DFT results

rock-salt ScSb in #225; DFT-PBEsol; density of states within about 0.2 eV of the Fermi level 0.183 states/eV per atom; mean Fermi velocity 7.003 10⁵ m/s
β-W-type Nb<sub>3</sub>In, uniaxial strain ε = -0.75% along [110]; DFT-r2SCAN; volume 18.7 Å³/atom [experiment: unstrained Nb3In (Pm-3n): volume = 18.64 Å³/atom (diffraction)]
MnPdTe in #160; OFR2; density of states within about 0.4 eV of the Fermi level 0.164 states/eV per atom; largest spin moment on one atom 4.191 μB
KNaLiCu<sub>3</sub>P<sub>2</sub> in #160; PET-MAD-S 1.6+D3(BJ) (machine-learned potential); shear modulus (Hill average) 24.13 GPa; Young's modulus (Hill average) 61.45 GPa; elastic constant C11 70.71 GPa; elastic constant C12 33.97 GPa; elastic constant C13 32.23 GPa; elastic constant C33 68.43 GPa
C<sub>3</sub>H<sub>3</sub>BrN<sub>2</sub>O<sub>3</sub> in #11, +0.5% equibiaxial strain in (001); HISS; calculated smallest direct gap 4.707 eV
AgZn<sub>5</sub> in #65; DFT (LDA); formation energy -0.01 eV/atom
LuPdAl in #62; DFT-r2SCAN; density of states within about 0.4 eV of the Fermi level 0.442 states/eV per atom
SrAuGe<sub>3</sub> in #107; DFT-HSE06; lowest optical phonon at the zone centre (negative if imaginary) 73.02 cm⁻¹
Ta<sub>2</sub>MoSe<sub>4</sub>Te<sub>2</sub> in #156; rVV10; density of states within about 0.2 eV of the Fermi level 0.741 states/eV per atom
BaPdPt<sub>2</sub>O<sub>6</sub> in #65, in the unit cell of SrPdPt<sub>2</sub>O<sub>6</sub>; DFT-r2SCAN (remark: doubtful: two programs disagree under PBEsol); bulk modulus 226 GPa
LaNiGa<sub>3</sub> in #107, +1.5% uniaxial deformation along [001], cell otherwise fixed; DFT-PBEsol; density of states within about 0.2 eV of the Fermi level 0.505 states/eV per atom; energy relative to the unstrained cell 1.630 meV/atom; uniaxial stress, positive in tension 2.131 GPa
Cs4F3Br in Pmmm; PBEsol0; calculated smallest direct gap 6.418 eV